crystal & space group & case & theory & remark & result & lab value \\
\hline
MoZn12 & Im-3 & (211) surface & r2SCAN & - & workfunction 4.25 eV & - \\
Pr3Sm2Ge3 & #193 & (10-10) slab & r2SCAN & - & surface energy σ 1.02 J m⁻² & - \\
PbB2O4 & #14 & - & HSE06 & - & computed band gap Eg 4.93 eV & - \\
Ag3WAsSe3 & R3m & - & r2SCAN+rVV10 & - & cell volume per atom 27.9 Å³/atom & - \\
NiPd2Si3 & #62 & - & r2SCAN & - & shear modulus of elasticity 70 GPa; Young's modulus 185 GPa & - \\
CsHf4Ti2Si10Te2 & #25 & - & r2SCAN+rVV10 & - & formation energy from the elements -0.68 eV/atom & - \\
Ba2Sr6AlV3O16 & #2 & - & r2SCAN+U & - & shear modulus of elasticity 69 GPa; Young's modulus 174 GPa & - \\
K2LiAgP2O7 & #20 & - & r2SCAN & - & formation energy from the elements -2.21 eV/atom & - \\
Ba2FeWO8 & #82 & - & r2SCAN & - & shear modulus of elasticity 23 GPa; Young's modulus 61 GPa & - \\
Pt12AlSn11Te12 & P1 & - & r2SCAN+rVV10 & - & formation energy from the elements -0.57 eV/atom & - \\
PtGaSi & R-3m & (01-15) surface & r2SCAN & perhaps lowered by a distortion & surface energy σ 1.09 J m⁻² & - \\
GdSb8(BF3)2(BF4)5F38 & #8 & - & r2SCAN+rVV10 & - & formation energy from the elements -2.70 eV/atom & - \\
Ba7Hf4O13(O2)2 & #14 & - & r2SCAN+rVV10 & - & formation energy from the elements -3.30 eV/atom & - \\
Ni3Ga2Si & #164 & - & r2SCAN & - & shear modulus of elasticity 50 GPa; Young's modulus 138 GPa & - \\
Ti6Ta2C7 & #225 & - & r2SCAN & - & formation energy from the elements -0.94 eV/atom & - \\
KSrBi(BO3)2 & #11 & - & r2SCAN+rVV10 & - & electron effective mass 0.63 mₑ & - \\
La2Mo3O12 & #15 & - & HSE06 & - & computed band gap Eg 5.09 eV & band gap = 3.6 eV (crystalline La2Mo3O12 with isolated MoO4 tetrahedra, powder, diffuse reflectance) \\
Ca3Y2GeS4 & #8 & - & r2SCAN & - & bulk modulus K 65 GPa & - \\
K7SrAl8O15N & #2 & - & r2SCAN & - & ρ_calc 3.03 g/cm³; energy relative to competing phases 34 meV per atom; E_coh per atom 5.33 eV/atom & - \\
Ga2Al2GeSb2Te & #18 & - & r2SCAN+rVV10 & - & shear modulus of elasticity 33 GPa; Young's modulus 82 GPa & - \\
LiIn4Al3As6Te2 & #115 & start: r²SCAN & G0W0 from r2SCAN & - & minimum over k of Ec(k) − Ev(k) in r2SCAN-based G0W0 1.70 eV; direct QP gap minus fundamental QP gap (G_0W_0 from r2SCAN) 0.00 eV & - \\
Pb2AcBr2F5 & #12 & - & r2SCAN+rVV10 & - & ρ_calc 7.99 g/cm³; energy relative to competing phases 38 meV per atom; E_coh per atom 4.69 eV/atom & - \\
Cs2NaGaAs2 & #72 & - & HSE06+D3 & - & computed band gap Eg 1.96 eV & - \\
LiPr2Ni2 & #65 & - & r2SCAN & - & formation energy from the elements -0.16 eV/atom & - \\
Ag15MgSiP15N32 & P1 & - & r2SCANh & - & formation energy from the elements -0.26 eV/atom & - \\
CdZnSn2N4 & #31 & - & r2SCAN & - & shear modulus of elasticity 59 GPa; Young's modulus 157 GPa & - \\
MgAl28O42 & P3 & - & r2SCAN & - & cell volume per atom 8.8 Å³/atom & - \\
Ca16Si3Sb2Te7 & #6 & - & HSE06 & - & computed direct band gap 0.97 eV; computed fundamental gap including spin–orbit effects 0.97 eV & - \\
KF·4H2O & #14 & - & r2SCAN+rVV10 & - & magnetic moment 0.00 μB per atom & - \\
LaThGeSi3 & #44 & - & HSE06 & - & magnetic moment 0.00 μB per atom & - \\
Ca4LaV3O13 & #147 & - & r2SCAN+U & - & ρ_calc 3.72 g/cm³ & - \\
Ag2BeSnS4 & #82 & element: Sn & GIPAW in r2SCAN-L, on the structure from r2SCAN & - & largest span of ¹¹⁹Sn's shielding 2 ppm & - \\